First-principles data

MnSSeZn (P3m1), -0.8% (0001) biaxial strain by DFT (PBE) → (0001) out-of-plane strain 0.639 %
CdMg2O6Zn3 (Pmmm), -1.6% (001) biaxial strain by r2SCAN meta-GGA → strain-induced change in total energy 5.691 meV per atom, average in-plane stress (σ_xx + σ_yy)/2 (tensile > 0) -5.491 GPa
Cu3LiRu2S6 (C2/m) by AM05 (remark: doubtful: it includes the strain energy of another functional's geometry) → enthalpy of formation -0.22 eV atom⁻¹
Ca2Fe2Ge (C2) by DFT (PBE) → enthalpy of formation 0.02 eV atom⁻¹
HfKLiN2 (P-4m2) by WC → calculated band gap 1.73 eV
ordered GaP0.6As0.4 (I-4m2) by LAK → cell volume per atom 22.1 A^3/atom
B6Fe4La3Ru4 (Fmm2), [010], [100] shear strain component = +3% by DFT (PBEsol) → average nearest-neighbour interatomic distance 2.222 Å, shortest Ru–X distance (X in the first shell) 2.163 Å, maximum distance from Ru to its first-shell neighbors 2.258 Å
BiKO6Zr2 (C2/m), -0.75% (010) biaxial strain by DFT (PBE) → hole effective mass (harmonic mean over directions) 0.743 m0, strain-induced change in total energy 0.990 meV per atom, average in-plane stress (σ_xx + σ_yy)/2 (tensile > 0) -1.107 GPa
ordered Zr0.25Ti0.75O2 (P-4m2), under 12 GPa by rigid-ion Morse (force field) → cell volume per atom 11.5 A^3/atom
ordered Ga0.5Al0.5N (P3m1), -1% [1-100] uniaxial strain by AM05 → hole effective mass (harmonic mean over directions) 0.580 m0
K4O4Pb (P-1) by r2SCAN meta-GGA → maximum distance from O to its first-shell neighbors 2.097 Å
Ge2NbSi2W (Amm2) by DFT (PBE) → theoretical density 8.785 g/cm³, average nearest-neighbour interatomic distance 2.684 Å, cell length a 9.384 Å, unit-cell parameter b 4.692 Å, unit-cell edge length c 8.212 Å, average of the 10 shortest interatomic distances from the Nb site 2.716 Å
MgSiP2 (Pna21) by PET-OMat-S (machine-learned potential) → cell volume per atom 21.3 A^3/atom; vs measured: MgSiP2 (I-42d): volume 20.65 Å³/atom (diffraction)
Ba3SSe2 (P-6m2) by PBE+D3 → cell volume per atom 34.7 A^3/atom
ordered Mg0.4Zn0.6O (Cm) by SevenNet-0 (machine-learned potential) → lowest q = 0 optical phonon frequency ν_opt (minus sign if imaginary) 110.6 1/cm
oP10-B4Fe, -1.6% (100) biaxial strain by PET-MAD-S 1.6 (machine-learned potential) → cell volume per atom 6.9 A^3/atom; vs measured: unstrained B4Fe (Pnnm): volume 7.28 Å³/atom (diffraction)
AlAsIn2P2 (P3m1) by LAK → hole effective mass (harmonic mean over directions) 0.256 m0
HfSn2GeO8 (P2/m) by LDA+U → conduction-band effective mass 0.22 m0
Bi4GeTe7 (P-3m1) by GFN1-xTB (tight binding) → cell volume per atom 28.9 A^3/atom
fcc Co by DFT-LDA → cell volume per atom 10.1 A^3/atom; vs measured: volume 11.13 Å³/atom (291 K, diffraction)
BiHf2LiO6 (P4/mmm) by HSE06@PBE → calculated minimum direct band gap 3.978 eV
CoIr2Ni5Si8 (Pm), -2% [010] uniaxial strain by DFT-LDA → density of states within about 0.4 eV of the Fermi energy 0.332 states/eV per atom
Y2Ga3Al3N8 (Pm) by DFT (PBEsol) → conduction-band effective mass 0.29 m0
F4FeHg (I4/mcm) by PBE+U → enthalpy of formation -2.09 eV atom⁻¹